DFT results

As measured, CaCrO4 (I41/amd) has a formation enthalpy of -2.382 eV/atom (tetragonal). We ran r2SCAN+U on CaCrO4 (I41/amd) and found that its energy of formation is -2.46 eV per atom.
When Mo5Ti (C2/m, monoclinic) is calculated with r2SCAN+D4, the energy of formation is -0.12 eV per atom.
When Pd2BaLi4 (I4/mmm, tetragonal) is calculated with DFT (r2SCAN), the energy of formation is -0.18 eV per atom.
We ran hybrid DFT (HSE06) on Sn4Ca3SrO12 (Pm, monoclinic) and found that its energy of formation is -2.29 eV per atom.
When NiSbO4 (Cmmm, orthorhombic) is calculated with DFT (r2SCAN), the energy of formation is -1.28 eV per atom.
When SmScB2O6 (R-3, rhombohedral) is calculated with hybrid DFT (HSE06), the energy of formation is -3.18 eV per atom.
As measured, GaTe (C2/m) has a formation enthalpy of -78.8 kJ/mol (298 K, calorimetry). When GaTe (R3m, rhombohedral) is calculated with vdW-DF3-opt2, the energy of formation is -0.32 eV per atom.
We ran DFT (r2SCAN) on InScO3 (R-3, rhombohedral) and found that its energy of formation is -2.82 eV per atom.
We ran DFT (r2SCAN) on Sn6Y2Li (Cmmm, orthorhombic) and found that its energy of formation is -0.46 eV per atom.
When RhV2C (P63/mmc, hexagonal) is calculated with DFT (r2SCAN), the energy of formation is -0.55 eV per atom.
We ran DFT (r2SCAN) on Bi3O5 (C2/m, monoclinic) and found that its energy of formation is -1.15 eV per atom.
We ran r2SCAN+U on TiAgLaO4 (P4/nmm, tetragonal) and found that its energy of formation is -2.83 eV per atom.
We ran DFT (r2SCAN) on Ir2Ca2Si2B (C2/m, monoclinic) and found that its energy of formation is -0.87 eV per atom.
When ZnCo2Y2 (Immm, orthorhombic) is calculated with DFT (r2SCAN), the energy of formation is -0.18 eV per atom.
When Ga3CuSb2Te2 (P-4m2, tetragonal) is calculated with HSEsol, the energy of formation is -0.31 eV per atom.
When SrSn3Te4 (P4/mmm) is calculated with r2SCAN+rVV10, the energy of formation is -0.69 eV per atom.
When Nb3Ba5O13 (P63/m, hexagonal) is calculated with DFT (r2SCAN), the energy of formation is -3.04 eV per atom.
We ran DFT (r2SCAN) on V3SiN (Cmcm, orthorhombic) and found that its energy of formation is -0.90 eV per atom.
We ran DFT (r2SCAN) on AuLaO (P4/nmm, tetragonal) and found that its energy of formation is -2.40 eV per atom.
We ran optB86b-vdW on SrSbSe2F (P4/nmm, tetragonal) and found that its energy of formation is -1.79 eV per atom.
We ran r2SCAN+U on NaVHP2O8 (Pc, monoclinic) and found that its energy of formation is -2.29 eV per atom.
We ran DFT (r2SCAN) on MoScSi (P-62m, hexagonal) and found that its energy of formation is -0.51 eV per atom.
We ran PBE0 on Al6Sr2O11 (Pnnm, orthorhombic) and found that its energy of formation is -3.19 eV per atom.
We ran DFT (r2SCAN) on Ac4P3S (Cmmm) and found that its energy of formation is -1.94 eV per atom.
Measurements on Th3Si2 (P4/mbm) find a formation enthalpy of -279.6 kJ/mol (298 K). When Th3Si2 (P4/mbm, tetragonal) is calculated with DFT (r2SCAN), the energy of formation is -0.68 eV per atom.
In the lab, TiBaO3 (P4mm) shows a formation enthalpy of -1660 kJ/mol (298 K, Barin's thermochemical tables). When hexagonal TiBaO3 (P63/mmc, hexagonal) is calculated with hybrid DFT (HSE06), the energy of formation is -3.22 eV per atom.
We ran DFT (r2SCAN) on Y4CN (C2/m, monoclinic) and found that its energy of formation is -0.83 eV per atom.
We ran r2SCAN+rVV10 on Ag4Y3Ge4 (Immm, orthorhombic) and found that its energy of formation is -0.59 eV per atom.
We ran r2SCAN+D4 on SiS (Pnma) (no spin) and found that its energy of formation is -0.28 eV per atom.
We ran r2SCAN+rVV10 on ZnCu2GeTe2S2 (Fmm2, orthorhombic) and found that its energy of formation is -0.32 eV per atom.
We ran r2SCAN+rVV10 on beta-Zn2BaAs2 and found that its energy of formation is -0.82 eV per atom.
When HfZrC (Imma) is calculated with DFT (r2SCAN), the energy of formation is -0.75 eV per atom.